Simulation summary

Cu2Mg3Cl8 [C2/m] | r2SCAN+rVV10 | atomic volume 20.9 A^3/atom
Li8TaNb7O24 [R3] | DFT (r2SCAN) | atomic volume 10.6 A^3/atom
Ba2LaNb0.5Bi0.5O6 [C2/m], disordered solid solution | DFT (r2SCAN) | atomic volume 16.6 A^3/atom
calcium ferrite-type SrIn2O4 | DFT (r2SCAN) | atomic volume 13.3 A^3/atom; vs experiment: volume 13.10 Å³/atom (diffraction)
Th7Rh3 [P63mc] | DFT (r2SCAN) | atomic volume 27.3 A^3/atom; vs experiment: volume 27.40 Å³/atom (diffraction)
MnIr0.25Rh0.75 [Pm-3m], disordered solid solution | DFT (r2SCAN) | atomic volume 13.9 A^3/atom
YTi2O5 [Pmmn] | r2SCAN+U | atomic volume 12.7 A^3/atom
Mo0.943W0.057Se2 [R3m], random alloy | r2SCAN+rVV10 | atomic volume 20.7 A^3/atom
Zn0.857Pb0.143Se [F-43m], disordered solid solution | DFT (r2SCAN) (remark: The cell didn't keep the structure that is given, since its atoms moved up to 1.3 Å from their sites, so its values are those of a distorted form) | atomic volume 24.3 A^3/atom
Fe0.75Zr0.25Pt3 [Pm-3m], disordered solid solution | DFT (r2SCAN) | atomic volume 15.1 A^3/atom
ZnAl2Se4 [Fd-3m] | DFT (r2SCAN) | atomic volume 21.2 A^3/atom; vs experiment: ZnAl2Se4 (I-4): volume 23.58 Å³/atom (diffraction)
CuAu-ordered CuInS2 [P-4m2] | DFT (r2SCAN) | atomic volume 21.2 A^3/atom; vs experiment: CuInS2 (I-42d): volume 21.22 Å³/atom (diffraction)
Cd0.1Zn0.9SnAs2 [I-42d], random alloy | r2SCAN+rVV10 | atomic volume 25.3 A^3/atom
rhombohedral Bi2Te3 [R-3m] | r2SCAN+rVV10 | atomic volume 35.1 A^3/atom; vs experiment: volume 33.87 Å³/atom (diffraction)
B0.927Ga0.073As [F-43m], disordered solid solution | DFT (r2SCAN) | atomic volume 14.3 A^3/atom
CuGaTe0.208S1.792 [I-42d], disordered solid solution | r2SCAN+rVV10 | atomic volume 19.2 A^3/atom
Sr2CaO3 [P-3m1] | DFT (r2SCAN) | atomic volume 16.0 A^3/atom
Ba1.5Sr0.5Nb5O9 [P4/mmm], random alloy | DFT (r2SCAN) | atomic volume 13.3 A^3/atom
AlZr4N3 [P63/mmc] | DFT (r2SCAN) | atomic volume 14.2 A^3/atom
Ge0.938Fe0.062Se2 [I-42d], disordered solid solution | r2SCAN+rVV10 | atomic volume 26.7 A^3/atom
Ti2In0.75Ga0.25N [P63/mmc], random alloy | DFT (r2SCAN) | atomic volume 13.9 A^3/atom
Al0.5Sc0.5F3 [R-3c], disordered solid solution | DFT (r2SCAN) | atomic volume 12.6 A^3/atom
UNBr [P4/nmm] | r2SCAN+rVV10 | atomic volume 19.9 A^3/atom; vs experiment: volume 20.61 Å³/atom (diffraction)
W0.5Ni1.5B [I4/mcm], random alloy | DFT (r2SCAN) | atomic volume 9.6 A^3/atom
CdZn4S5 [P3m1] | DFT (r2SCAN) | atomic volume 20.7 A^3/atom
Sr2BiV3O11 [P-1] | DFT (r2SCAN) | atomic volume 14.4 A^3/atom
Mn0.5Fe0.5SiO3 [P21/c], disordered solid solution | r2SCAN+U | atomic volume 11.3 A^3/atom
Cd0.939Pb0.061Te [F-43m], random alloy | r2SCAN+rVV10 | atomic volume 35.1 A^3/atom
Rb3Ti3P7S25 [P63] | r2SCAN+rVV10 | atomic volume 26.0 A^3/atom
Ti2OF5 [I4/mmm] | DFT (r2SCAN) | atomic volume 14.4 A^3/atom
Hf1.5Ti1.5Ni20B6 [Fm-3m], disordered solid solution | DFT (r2SCAN) | atomic volume 10.0 A^3/atom
Ti0.95Hf0.05O2 [Pbca], disordered solid solution | DFT (r2SCAN) | atomic volume 10.8 A^3/atom